Calculated properties

With r2SCAN+D3(BJ)-ATM, we obtain for the (100) face of Sr₂Cu₂ZnO₂Se₂ [I4/mmm] (t_film = 4.0 Å) a surface energy per unit area of 0.97 J/m^2.
With HSE06, we obtain for Sr₄MgZnSb₃As [Cm] a mean atomic volume of 32.0 A^3/atom.
With PBEsol, we obtain for a phosphorus-on-silicon substitution (P_Si) (site 2 of 3) in ordered Ge₀.₈₁₂₅Si₀.₁₈₇₅ [Cm] (1 out of 12) (remark: doubtful) a substitution energy of 0.39 eV.
With PBEsol, we obtain for a germanium-on-arsenic substitution (Ge_As) in a sheet of AsP (dopant: Ge, 6.25%) an electron affinity χ of 4.93 eV.
Calculations on the (001) face of Ni₆AuZn₅ [P2/m] (t_film = 18.7 Å) with PBEsol (remark: doubtful: the cell's symmetry or starting geometry may have kept it from a lower structure) yield a surface energy per unit area of 1.81 J/m^2.
Calculations on Nb₄Cr₃ [P6/mmm] with PET-OMat-S (machine-learned potential) yield a second-order elastic constant C44 of 69.72 GPa, an ω_max(Γ) of the simulation cell of 306.1 1/cm, a VRH Poisson's ratio of 0.334, a longitudinal wave velocity of the polycrystalline aggregate of 6.226 km s⁻¹, a S-wave velocity of the polycrystalline material of 3.108 km s⁻¹ and a Debye temperature (elastic) of 415.3 K.
With r2SCAN, we obtain for Zr₃AlSe [Cmcm] an E_f of -0.77 eV per atom.
Calculations on a tungsten-on-scandium substitution (W_Sc) (5-fold site) in Sc₈Ru₂Al [Cm] (1 out of 24) with OFR2 (remark: doubtful: it includes the strain energy of another functional's geometry) yield a substitution energy of 1.86 eV.
Experiment gives bulk BiSbSe2Te (alloy, R-3m) a band gap of 0.26 eV (5 K, onset of infrared transmittance). With HSE06+D3, we obtain for a sheet of BiSbSe2Te [P21/m] (1 layer) a calculated Eg of 1.42 eV.
With DSH, we obtain for a gallium-on-zinc substitution (Ga_Zn) in Mg₂HgZnTe₄ [P4̄m2] (1 out of 4) a highest spin moment of any atom of 0.222 μB.
Calculations on a tin-on-aluminum substitution (Sn_Al) in Y₃AlN [Pm3̄m] (1 out of 8) with r2SCAN+SOC yield a substitution energy of -0.87 eV.
With optPBE-vdW, we obtain for Sb substituting for Se in Cd3ZnS2Se2 [Cmm2] (1 in 8) (remark: doubtful: it includes the strain energy of another functional's geometry) a substitution energy of 2.30 eV.
In experiments on bulk SrCuSF (P4/nmm), the band gap is 3.1 eV. With PBEsol, we obtain for the (100) face of SrCuSF [P4/nmm] (t_film = 13.6 Å) a calculated lowest direct bandgap of 1.654 eV.
With r2SCAN, we obtain for the (112̄0) face of RuPtAl₄ [R3̄m] (t_film = 6.2 Å) a D(E) averaged from about 0.2 eV below to about 0.2 eV above EF of 0.458 states/eV per atom.
With r2SCAN+rVV10, we obtain for Mn₂PtCu [F222] (remark: not the ground state) a D(E) averaged from about 0.4 eV below to about 0.4 eV above EF of 0.423 states/eV per atom, a spin polarization near EF of -29.48 % and a highest spin moment of any atom of 4.040 μB.
Calculations on the (101) face of RhPdBi₄ [P4/mmm] (t_film = 15.4 Å) with HSE12s yield a calculated Eg of 0.00 eV.
Calculations on Pb₄Cd₂O₄BrCl₃ [P1] with r2SCAN+rVV10 yield a calculated density of 7.099 g/cm3, an average nearest-neighbor distance ⟨dNN⟩ of 2.368 angstrom, a lattice parameter a of 6.446 angstrom, a b of 7.006 angstrom, a c of 7.646 angstrom and an average nearest-neighbor distance around Cl (CN = 2) of 2.731 angstrom.
Calculations on a rubidium-on-cesium substitution (Rb_Cs) in Cs₂ThCl₆ [Fm3̄m] (1 out of 8) with MN12-SX yield a calculated widest band gap in the vicinity of the Fermi level of 6.207 eV and a calculated HOMO-LUMO gap of 6.207 eV.
With LAK, we obtain for half-Heusler TiPtGe [F-43m] a calculated widest band gap in the vicinity of the Fermi level of 1.162 eV and a calculated HOMO-LUMO gap of 1.162 eV.
With r2SCAN+SOC, we obtain for a neutral tungsten monovacancy (V_W) in K₃WS₄ [I4̄3m] (32-atom supercell, elemental reference states) a formation enthalpy of 4.52 eV.
Calculations on SrZnSn2 [P21/m] with PET-MAD-S 1.6 (machine-learned potential) yield a wavenumber of the lowest-lying optical phonon at the Brillouin zone centre (negative if imaginary) of 48.34 1/cm.
With rVV10, we obtain for Ta₃WS₆Se₂ [Imm2] a D(E) averaged from about 0.4 eV below to about 0.4 eV above EF of 0.540 states/eV per atom.
Calculations on a gold-on-palladium substitution (Au_Pd) (site 1 of 3) in Pd₃Al [P4/mbm] (1 out of 24) with PBEsol yield a lattice parameter a of 5.413 angstrom, a c of 7.838 angstrom, an average bond length at the dopant site (12 nearest neighbors) of 2.766 angstrom and a relative change in mean atomic volume of 0.520 %.
With LDA, we obtain for the (110) face of Sc₂FeAg [P4/mmm] (t_film = 4.4 Å) (remark: doubtful) a surface energy per unit area of 1.45 J/m^2.